wurtzite ZnTe in P63mc was studied in LDA, where its V/N equals 26.6 Å^3/atom. Experiment gives it a volume of 27.59 Å³/atom (diffraction).

Within r2SCAN, CuTeF6 in Fm-3m is found to have a V/N of 16.8 Å^3/atom.